How well do first-principles methods describe Ba2As (I4/mmm)?

### Volume
| source | value | notes |
|---|---|---|
| PET-OMAD-S (machine-learned potential) | 36.11 Å³/atom | calculated |
| PBEsol | 35.66 Å³/atom | calculated |
| SevenNet-l3i5 (machine-learned potential) | 39.07 Å³/atom | calculated |
| r2SCAN+rVV10 | 37.06 Å³/atom | calculated |
| r2SCAN+SOC | 38.12 Å³/atom | calculated |
| PET-MAD-S 1.6 (machine-learned potential) | 37.92 Å³/atom | calculated |
| HSE03 | 38.24 Å³/atom | calculated |
| r2SCAN | 37.96 Å³/atom | calculated |
| GAM | 41.41 Å³/atom | calculated |
| MACE-MPA-0 (machine-learned potential) | 38.84 Å³/atom | calculated |
| HSE06 | 38.25 Å³/atom | calculated |
| rMS-RPBEl | 39.15 Å³/atom | calculated |
| LDA | 34.27 Å³/atom | calculated |
| expt. | 38.07 Å³/atom | diffraction |

### Lattice constant c
| source | value | notes |
|---|---|---|
| PBEsol | 17.8 Å | calculated |
| r2SCAN | 17.99 Å | calculated |
| expt. | 17.36 Å | diffraction |

### Lattice constant a
| source | value | notes |
|---|---|---|
| r2SCAN | 5.03 Å | calculated |
| PBEsol | 4.904 Å | calculated |
| expt. | 5.13 Å | diffraction |